Computed values

## Cl₄OW (I4, #79)
r²SCAN+rVV10 results
average volume per atom: 23.1 Å^3/atom
measured: volume 23.94 Å³/atom (diffraction)

## Au₃Bi₂K₃ (Pmmn, #59)
r²SCAN+rVV10 results
mass per unit volume: 7.03 g/cm3
energy relative to the most stable decomposition products: 77 meV atom⁻¹
cohesive energy per atom: 2.74 eV/atom

## Cl₆CuMnRb₂ (P4/mbm, #127)
r²SCAN+rVV10 results
remark: the magnetic order is undecided
maximum local magnetic moment: 4.24 μB
magnetic polarization J: 0.19 T
magnitude of the spin polarisation of the Fermi-level density of states: 100 %
ferromagnetic stabilization energy relative to the lowest competing magnetic order: 2.9 meV per magnetic atom

## Ac₂O₂Se (I4/mmm, #139)
PBE results
mass per unit volume: 8.14 g/cm3
energy relative to the most stable decomposition products: 5 meV atom⁻¹
cohesive energy per atom: 6.28 eV/atom

## H₄V₂Zr (I4₁/a, #88)
r²SCAN results
mass per unit volume: 5.64 g/cm3
energy relative to the most stable decomposition products: 38 meV atom⁻¹
cohesive energy per atom: 3.86 eV/atom
D(EF): 0.47 per eV per atom

## Cr₂Fe₂KSe₅ (R3m, #160)
r²SCAN results
average volume per atom: 20.2 Å^3/atom

## CuLa₃S₇Sn (P6₃, #173)
DD-r²SCANH with spin-orbit coupling results
calculated E_gap: 3.09 eV

## BeMoN₄Zn₂ (I4̄, #82)
HSE06, on the structure from r²SCAN+rVV10 results
optical dielectric constant ε∞ calculated with HSE06: 6.58

## BNi (Pbca, #61)
r²SCAN results
occupied Ni d-state mismatch relative to copper: 0.61 eV

## BCo₃MnNd (P6/mmm, #191)
r²SCAN results
remark: 4f moments left out
net spin moment: 0.00 μB/atom

## CuHgIS (Pna2₁, #33)
PBE results
average volume per atom: 27.4 Å^3/atom
measured: volume 26.11 Å³/atom (diffraction)

## Li5BiS4 (R-3m)
r²SCAN+D4 results
energy relative to the most stable decomposition products: 21 meV atom⁻¹

## beta-HgO₂
r²SCAN+rVV10 results
average volume per atom: 14.5 Å^3/atom
measured: volume 14.62 Å³/atom (diffraction)

## Br₆Ca₂La (P2₁/m, #11)
r²SCAN+rVV10 results
remark: the magnetic order is undecided
net spin moment: 0.00 μB/atom

## KSr2ScSe4 (Cmmm)
r²SCAN results
net spin moment: 0.00 μB/atom

## HMoO₂ (P2₁, #4)
HSE06 results
maximum local magnetic moment: 1.28 μB
magnetic polarization J: 0.00 T
ferromagnetic stabilization energy relative to the lowest competing magnetic order: -215 meV per magnetic atom